TbFeO3 (Pnma) | revPBE+D3 | mean atomic volume 11.4 Å3/atom; vs measured: volume 11.39 Å³/atom (diffraction)
Pb4Ga4GeS12 (P-421c), on the r2SCAN structure | HISS | theoretical smallest direct band-gap energy Eg,dir 3.56 eV; vs measured: band gap 2.35 eV (tetragonal, approximate)
CeWO₄Cl (Pc) | r2SCAN+rVV10 | ΔEf -2.88 eV atom⁻¹
skutterudite RhAs₃ | revTPSS | bulk modulus B 126 GPa; vs measured: bulk modulus 130 GPa (skutterudite)
chalcopyrite ZnSiP2 (I-42d) | LAK | bulk modulus B 93 GPa; vs measured: bulk modulus 97.5 GPa (powder)
hematite (Fe₂O₃) | rev-vdW-DF2 | elastic stiffness constant C33 268 GPa | elastic stiffness constant C44 69.0 GPa | elastic stiffness constant C66 77.5 GPa; vs measured: C33 299.2 GPa (single crystal, 298 K, ultrasonic), C44 85 GPa (hematite, single crystal, 298 K, sample quality questionable), C66 93.5 GPa (hematite, single crystal)
β-NaFeO2-type LiGaS₂ | AM05 | mean atomic volume 20.1 Å3/atom; vs measured: volume 19.90 Å³/atom (diffraction)
Al2W3O12 (Pbcn) | DFT-r2SCAN | mean atomic volume 15.4 Å3/atom
layered perovskite Sr₂TiO₄, on the r2SCAN+D4 structure | DFT-r2SCAN (remark: of the electrons alone, at long wavelengths) | real part of the refractive index 2.13 | birefringence 0.0522
ferroelectric NaNO₂ | DFT-r2SCAN | atomisation energy per atom 3.82 eV atom⁻¹
α-Ti₃AlC₂ | r2SCAN+D4 | elastic stiffness constant C33 324 GPa | elastic stiffness constant C44 132 GPa | elastic stiffness constant C66 152 GPa
α-Li₃BO₃ | r2SCAN0 (remark: of the electrons alone, at long wavelengths) | real part of the refractive index 1.56 | birefringence 0.0619
CeRhAs (Pnma) | B3LYP | ΔEf -1.31 eV atom⁻¹
Ag₃CuS₂ (I4₁/amd), on the r2SCAN structure | G₀W₀@r2SCAN | theoretical energy gap 0.92 eV; vs measured: band gap 1.05 eV (room-temperature tetragonal, powder, 300 K, diffuse reflectance)
defect stannite HgIn₂Te₄, on the r2SCAN+rVV10 structure | AFQMC, under hydrostatic pressure (remark: in a supercell of 7 atoms, carried to the infinite crystal by the RPA) | bulk modulus B 32 GPa; vs measured: bulk modulus 29.9 GPa (defect stannite, single crystal, 77 K or room temperature, ultrasonic pulse superposition)
rutile SnO2 (P42/mnm) | PBE0 | characteristic Debye temperature Θ 554 K; vs measured: Debye temperature 563 K (rutile)